Crystal & Space group & System & experiment & Functional & Remark & Result \\
\hline
rhombohedral Bi$_{2}$Te$_{3}$ & - & - & band gap 0.13 eV (rhombohedral tetradymite, earlier experiments) & HISS & - & calculated E$_{g}$ 0.9 eV \\
FePt5 & C2/m & +2% biaxial strain in the (100) plane, other dimensions held & - & GGA-PBEsol & - & magnetization M 0.8 μ_B/atom \\
GaCdLa & P6$_{3}$/mmc & - & - & HSE & - & E$_{form}$ -0.6 eV per atom \\
V$_{3}$Si$_{5}$Ge & C2 & - & - & r²SCAN+SOC & - & calculated E$_{g}$ 0.0 eV \\
anorpiment (As2S3) & P-1 & - & - & PBEsol+D3(BJ) & doubtful: it relaxed to a cell whose proportions differ from the given one's by over 8% & harmonic mean of the directional hole effective masses 0.950 m₀ \\
TiBaAs$_{2}$O$_{8}$ & C2/m & - & - & DD-PBE0 & - & calculated E$_{g}$ 5.3 eV \\
Hg$_{3}$MnSe$_{4}$ & P-43m & magnetic moments reversed on every other (111) plane & - & r²SCAN & - & largest local spin magnetic moment μ$_{spin}$ 4.368 μ_B; energy difference ΔE with respect to the ferromagnetically initialised state 1.00 meV per Mn atom \\
Ag5Pt5Sn2 & Pmmm & - & - & SevenNet-0 (machine-learned potential) & - & lowest optical-branch frequency at the BZ center (negative for an imaginary mode) 32.90 cm^-1 \\
A15 AuZr$_{3}$ & - & (111) biaxial strain, ε = +3% & unstrained AuZr3 (A15, Pm-3n): a = 5.482 Å & r²SCAN & - & cell parameter a 5.563 Å; volumetric mass density 9.105 g/cm^3; average distance from each atom to its closest neighbor 2.846 Å; smallest first-neighbour distance of gold 3.036 Å; maximum first-shell bond length around gold 3.181 Å; out-of-plane strain ε$_{⊥}$ for the (111) orientation -3.285 % \\
NiCo$_{7}$ & I4/mmm & - & - & r²SCAN & - & electronic density of states near the Fermi level (within about 0.2 eV) 0.893 states/eV per atom; electron spin polarization in an energy window around E$_{F}$ -70.61 %; largest local spin magnetic moment μ$_{spin}$ 2.010 μ_B \\
Pt$_{4}$GeTe$_{5}$ & R-3m & (11-20)-plane biaxial strain: +2.4%, cell clamped out of plane & - & r²SCAN & - & electronic density of states near the Fermi level (within about 0.2 eV) 0.484 states/eV per atom; strain energy E$_{s}$ 17.52 meV per atom; mean in-plane stress σ$_{∥}$ (positive = tensile) 4.931 GPa \\
NiPt$_{6}$Co$_{2}$Fe$_{3}$ & Amm2 & 1.5 GPa & - & PBEsol+DMFT & - & calculated E$_{g}$ 0.0 eV \\
α-oxygen (O) & - & initial structure: C2/c & - & HSE06+D3(BJ) & - & calculated E$_{g}$ 4.7 eV \\
SrIr2SiGe & I4mm & - & - & MACE-MPA-0 (machine-learned potential) & - & E$_{form}$ -0.8 eV per atom \\
SbSe$_{2}$ & C2/m & (001) biaxial strain, ε = -1% & - & HSE06+D3 & - & calculated E$_{g}$ 1.3 eV \\
Co$_{3}$Ge$_{2}$S$_{2}$ & R-3m & - & - & GGA-PBEsol & - & volume per atom 13 Å³/atom \\